Crystal	Symmetry	Case	Functional	Remark	Result	experimental value
MoNbS4	P-6m2	neutral Mo vacancy, 24-atom cell	GFN1-xTB (tight binding)	-	DOS within ~0.4 eV of EF 0.789 states/eV per atom	-
(11-20) CdSnPAs surface	R3m, rhombohedral	d_slab = 6.4 Å	optB88-vdW	-	work function φ 5.09 eV	-
Ba2TiSnO6 (barium titanium tin oxide)	Amm2, orthorhombic	neutral vacant Ba site, vs. pure elements, 30 atoms/cell	rSCAN	doubtful: it includes the strain energy of another functional's geometry	formation energy E_f 9.80 eV	-
Si4Ge3C	P-43m, cubic	-	GFN1-xTB (tight binding)	-	atomic volume 19.5 A^3/atom	-
(100) alpha-LiFeO2-type LiInO2 surface	-	d_slab = 10.8 Å	r²SCAN	-	surface formation energy 0.90 J/m²	-
SrBiSbO6	P312, trigonal	-	PBEsol	-	formation energy from the elements -1.74 eV atom⁻¹	-
SnSi2 (tin silicide)	C2/m, monoclinic	(100) facet, 12.3 Å layer with hydrogen surface passivation	revPBE	-	valence band maximum below the vacuum level 4.39 eV	-
ZnSnP2 (zinc tin phosphide)	P-4m2, tetragonal	neutral vacant Sn site, vs. pure elements, 32 atoms/cell	PBEsol+D3(BJ)	doubtful: it includes the strain energy of another functional's geometry	formation energy E_f 5.18 eV	-
ordered Hf0.5Ti0.5S2	P-3m1, trigonal	Sn substituting for Ti, 1 of 4 replaced	r2SCAN+D3(BJ)	-	energy of substitution 3.36 eV	-
Cs4Sn3PbI12	Pm	-	PBE0	doubtful: it includes the strain energy of another functional's geometry	formation energy referenced to the Pnma phases of CsPbI3 and CsSnI3 0.151 meV atom⁻¹	-
rock-salt RbBr	Fm-3m	(110) surface, 14.5 Å film	HSE06	-	computed band-gap energy 4.90 eV	bulk RbBr (Fm-3m): band gap = 7.7 eV (single crystal)
BaSr3Sn4O12 (barium strontium tin oxide)	Pmm2, orthorhombic	-	HSEsol	doubtful: it includes the strain energy of another functional's geometry	formation energy referenced to the Imma phases of SrSnO3 and BaSnO3 9.098 meV atom⁻¹	-
NbMoCN	P3m1, trigonal	Cl substituting for C, 1 of 9 replaced	PBE	-	length of lattice vector a 2.996 Å; c lattice constant 5.558 Å; mean dopant-site bond length (CN = 6) 2.383 Å; relative variation of the volume per atom 2.677 %	-
SnSSe	P3m1, trigonal	Bi substituting for Se (site 1 of 2), 1 of 8 replaced	PET-OMAD-S+D3(BJ) (machine-learned potential)	-	energy of substitution 1.15 eV	-
TaVN2 (tantalum vanadium nitride)	P-6, hexagonal	-	rev-vdW-DF2	-	formation energy from the elements -1.37 eV atom⁻¹	-
NbMoAl10 intermetallic	P312, trigonal	neutral vacant Al site (site 3 of 5), 36 atoms per supercell	PBEsol	-	DOS within ~0.4 eV of EF 0.338 states/eV per atom	-
TiSi (titanium silicide)	Cmmm, orthorhombic	-	r2SCAN+rVV10	-	formation energy from the elements -0.56 eV atom⁻¹	TiSi (Pnma): formation enthalpy = -0.752 eV/atom (direct reaction calorimetry)
HfSeS	P2/m	-	SevenNet-l3i5+D3(BJ) (machine-learned potential)	-	atomic volume 23.2 A^3/atom	-
TaCo2Cu intermetallic	P3m1, trigonal	(11-20) facet, d_slab = 5.3 Å	PBEsol	-	surface formation energy 1.85 J/m²	-
ReMo3S3Se2Te3	Cm, monoclinic	-	r2SCAN+D3(BJ)-ATM	doubtful: it includes the strain energy of another functional's geometry	formation energy referenced to the Cm phases of Mo4S3Se2Te3 and Re4S3Se2Te3 12.59 meV atom⁻¹	-
CrI3 (chromium iodide)	P3_112, trigonal	2D sheet, 2-layer stack	PBE+D3(BJ)	-	electron affinity 4.47 eV	-
(11-20) Nb2CN surface	R-3m, rhombohedral	d_slab = 6.3 Å	PBEsol	-	work function φ 3.72 eV	-
Sb2S3	-	I substituting for S (6-fold site) in a sheet, 3.7% I-doped, at an in-plane biaxial strain of -0.5%	HSEsol	doubtful: the k-mesh, or the interpolation on it, may be too coarse	computed max. energy gap near EF 0.959 eV; total spin moment ms of the cell 1 μB; largest local magnetic moment (spin contribution) 0.025 μB	-
ZB GaAs	-	-	PBE+D3(BJ)	-	atomic volume 23.2 A^3/atom	volume = 22.59 Å³/atom (diffraction)
CrSi (chromium silicide)	P6_3/mmc, hexagonal	(11-20) facet, d_slab = 4.2 Å	LDA	-	net magnetization 1.03 μ_B/atom	-
HfZrC2	R-3m	(11-20) surface, 9.8 Å film	PBE	doubtful: it includes the strain energy of another functional's geometry	surface formation energy 3.47 J/m²	-
Nb3As3I2Br	Cm, monoclinic	-	PBE	-	formation energy from the elements -0.29 eV atom⁻¹	-
(010) GaAl2As2P surface	Cm, monoclinic	d_slab = 4.0 Å	MS2	doubtful: it includes the strain energy of another functional's geometry	surface formation energy 0.71 J/m²	-
MgZn2O3 (magnesium zinc oxide)	C2, monoclinic	(100) facet, d_slab = 9.7 Å	PBE	-	electron affinity 3.78 eV	-
Rb2PdC2 (rubidium palladium carbide)	P-3m1, trigonal	(11-20) facet, d_slab = 10.7 Å	PBE	-	valence band maximum below the vacuum level 1.98 eV	-
zinc-blende CdSe	F-43m, cubic	-	PBE	-	atomic volume 29.7 A^3/atom	CdSe (P63mc): volume = 28.05 Å³/atom (diffraction)
ZrW2	Fd-3m	-	RPBE	-	DOS within ~0.4 eV of EF 0.489 states/eV per atom	-